First-principles data

chalcopyrite AlAgS2 by HSE03 → theoretical bandgap 2.90 eV [expt.: band gap = 3.19 eV (single crystal, 300 K, thermoreflectance)]